First-principles data

PtPd3Ge4 (Pm, No. 6), -1% biaxial strain in the (001) plane / DFT (PBE) / average volume per atom: 17 Å³/atom
TiWSi4 (F222, No. 22), -1.6% biaxial strain in the (001) plane / DFT (PBE) / average volume per atom: 14 Å³/atom
PbGe3 (P-4m2, No. 115) / DFT-LDA / average volume per atom: 27 Å³/atom
Ir2CoAl3 (C2/m, No. 12) / DFT (PBEsol) / average volume per atom: 13 Å³/atom
Co4Cu3Al7 (P3m1, No. 156), +1.6% uniaxial strain along [11-20] / DFT (PBE) / average volume per atom: 13 Å³/atom
MnZn4S5 (P3m1, No. 156), -1.6% biaxial strain in the (11-20) plane / MACE-MPA-0+D3(BJ) (machine-learned potential) / average volume per atom: 19 Å³/atom
tetragonal ZrO2, -3% biaxial strain in the (001) plane / rigid-ion Morse (force field) (remark: doubtful) / average volume per atom: 10 Å³/atom; vs experiment: unstrained ZrO2 (P42/nmc): volume 11.16 Å³/atom (diffraction)
TiMo2NbS8 (P3m1, No. 156), -2% uniaxial strain along [1-100] / optB88-vdW / average volume per atom: 19 Å³/atom